Computed values

PBEsol gives SrPbHf2O6 (Amm2) an electron band mass of 0.74 mₑ.
LDA predicts that GaBAsSb (Pmm2) (uniaxially strained by +3% along [100]) (remark: doubtful) has a D(E) averaged from about 0.2 eV below to about 0.2 eV above EF of 0.055 states/eV per atom.
PBE predicts that WCo2Al (Fm-3m) (without spin polarization) has a mean atomic volume of 12.6 Å³ per atom.
PBE gives orthorhombic zinc silicon nitride (uniaxially strained by +1.5% along [100]) a mean atomic volume of 10.6 Å³ per atom.
MACE-MPA-0 (machine-learned potential) gives BeCdNBr (P3m1) (at 5 GPa) a mean atomic volume of 17.2 Å³ per atom.
As measured, InSb (F-43m) has a volume of 33.85 Å³/atom (diffraction). r²SCAN predicts that wurtzite InSb (P63mc) has a mean atomic volume of 35.2 Å³ per atom.
PET-MAD-S 1.6 (machine-learned potential) gives PtCo3Ge2Si2 (Pm) a mean atomic volume of 13.0 Å³ per atom.
PBEsol predicts that Co3Ru3Ni2 (Pmm2) has a mean atomic volume of 11.4 Å³ per atom.
PW91 gives Zr2NbN3 (C2/c) a D(E) averaged from about 0.4 eV below to about 0.4 eV above EF of 0.361 states/eV per atom.
HSE06@PBE gives Sr2HfPbO6 (C2/m) a calculated band gap Eg of 3.86 eV.
r²SCAN+rVV10 gives WSi4C5 (R3m) a D(E) averaged from about 0.2 eV below to about 0.2 eV above EF of 0.168 states/eV per atom.
LDA gives VHfSSe3 (Pm) a magnetic moment per atom of 0.17 Bohr magnetons per atom.
PBE predicts that Zn3SSeTe (P3m1) has a hole conductivity effective mass (directional harmonic mean) of 0.207 mₑ, an arithmetic mean of the Voigt and Reuss shear moduli of 26.22 GPa, an E_VRH of 67.69 GPa, a C11 of 93.80 GPa and a C12 of 35.33 GPa.
PET-OMAD-S+D3(BJ) (machine-learned potential) gives ordered Ba0.5Sr0.5HfO3 (P4/mmm) (P4/mmm site ordering, fraction of unlike pairs = 67%) a mean atomic volume of 13.8 Å³ per atom.
HSE06@PBE predicts that sinoite (disilicon dinitride oxide) (uniaxially strained by +2.4% along [100]) has a calculated Eg^dir of 6.363 eV.
LDA predicts that ordered ReSe1.25Te0.75 (P3m1) (remark: doubtful: it includes the strain energy of another functional's geometry) has a ΔHf of 0.02 eV per atom.
PBEsol predicts that an isolated sheet of TiTaS2Te2 (isotropic in-plane strain of -2%) has an E_vac − EF of 4.61 eV.
HSE06 gives TaMo3S5Se3 (P3m1) ((0001) plane strained biaxially by +3%) a calculated band gap Eg of 0.00 eV.
PBEsol predicts that CuPt-ordered In0.5Ga0.5As (R3m) ((0001) plane strained biaxially by -2%) has a total energy per atom referenced to zero strain of 8.666 meV atom⁻¹ and a ⟨σ∥⟩ (tension positive) of -2.745 GPa.
r²SCAN predicts that Sr2HfRuO6 (P4/mmm) has a D(E) averaged from about 0.2 eV below to about 0.2 eV above EF of 0.179 states/eV per atom, an electron spin polarization in an energy window around EF of -99.65 % and a maximum local spin moment of 1.467 μB.
r²SCAN+rVV10 gives PtReSe2Te2 (Pm) a ρ_calc of 9.470 g/cm3, a mean NN distance of 2.554 Å, a cell parameter a of 5.686 Å, a lattice parameter b of 3.577 Å, a c-axis length of 6.861 Å and a cell angle beta (conventional cell) of 93.31 °.
MACE-MPA-0 (machine-learned potential) gives Ca2TiSnO6 (P4/mmm) an arithmetic mean of the Voigt and Reuss shear moduli of 92.15 GPa, an E_VRH of 233.9 GPa, a C11 of 291.1 GPa, a C12 of 125.5 GPa, a C13 of 95.54 GPa and a C33 of 306.7 GPa.
r²SCAN gives D019 V3Sn (P63/mmc) (at 4 GPa) a D(E) averaged from about 0.2 eV below to about 0.2 eV above EF of 1.148 states/eV per atom.
PBE predicts that Li2PdSe2 (Immm) has a lowest zone-center optical phonon frequency (negative if imaginary) of 12.12 1/cm.